Simulation summary

We ran LAK on W2MoO9 (space group Cmmm) (remark: doubtful: it includes the strain energy of another functional's geometry) and found that its ΔEf is -2.25 eV/atom.
When TiSiO4 (titanium orthosilicate) (space group #3) is calculated with PW91 (remark: doubtful: it includes the strain energy of another functional's geometry), the ΔEf is -2.89 eV/atom.
When InGa (space group #166) is calculated with DFT (PBE), the relative total energy (C2/m phase taken as zero) is -1.62 meV/atom.
When alpha-scandium is calculated with DFT-LDA, the calculated density is 3.312 g/cc, the mean NN distance is 3.114 Å, the lattice parameter a is 3.231 Å, the c-axis length is 4.986 Å and the ⟨d⟩ from the Sc site to its 12 NNs is 3.172 Å. As measured, Sc (P63/mmc) has a density of 3 g/cm³ (hcp) and a = 3.309, c = 5.256 Å (hcp).
When SmOCl (samarium oxide chloride) (space group #129) (+1.6% biaxial strain in the (110) plane, other dimensions held) is calculated with HSE06 hybrid DFT, the magnetization M is 1.67 Bohr magnetons per atom.
We ran PET-OMat-S (machine-learned potential) on La2NiO4 (space group Fmmm) and found that its V/N is 13.7 Å3/atom. Experimentally, La2NiO4 (Cmce) has a volume of 13.39 Å³/atom (diffraction).
When MnBN2 (space group #164) (at 8 GPa) is calculated with rev-vdW-DF2, the mean density of states in a window of roughly ±0.2 eV centred on EF is 0.531 states/eV per atom.
We ran DFT (PBEsol) on Ti7C3N4 (space group #107) (+3% biaxial strain in the (001) plane) and found that its lattice parameter a is 3.089 Å, its c-axis length is 29.37 Å, its calculated density is 5.063 g/cc, its mean NN distance is 2.088 Å, its shortest Ti nearest-neighbour distance is 2.071 Å and its d_max from Ti to its first coordination shell is 2.184 Å.
When Sr3O2Te (space group #164) is calculated with AM05, the calculated E_gap is 0.38 eV.
We ran DFT (PBEsol) on a two-dimensional structure of MnI2 (manganese diiodide) (+2% uniaxial strain along a shortest lattice vector, other dimensions held) and found that its ionization potential (IP) is 5.47 eV.
We ran LAK on Sc2Ru2GeSi (space group #31) (on the lattice of Y2Ru2GeSi) and found that its mean density of states in a window of roughly ±0.4 eV centred on EF is 0.679 states/eV per atom.
We ran HSE06@PBE on CaCdAsI (space group #25) (+3% uniaxial strain along [001]) and found that its calculated E_gap is 1.62 eV.
We ran DFT (PBEsol) on BaSrHfTiO6 (space group Pmmm) and found that its ΔEf is -3.37 eV/atom.
We ran DFT (PBE) on HfZr2Ti3N6 (space group #156) and found that its lattice parameter a is 3.134 Å, its c-axis length is 15.26 Å, its calculated density is 7.528 g/cc, its mean NN distance is 2.191 Å, its shortest Hf nearest-neighbour distance is 2.225 Å and its d_max from Hf to its first coordination shell is 2.225 Å.
We ran SevenNet-l3i5 (machine-learned potential) on Mg2PBr (space group #156) (-3.6% biaxial strain in the (0001) plane) and found that its V/N is 21.9 Å3/atom.
When NiBN2 (space group P-3m1) (at 8 GPa) is calculated with DFT-LDA, the mean density of states in a window of roughly ±0.2 eV centred on EF is 0.288 states/eV per atom.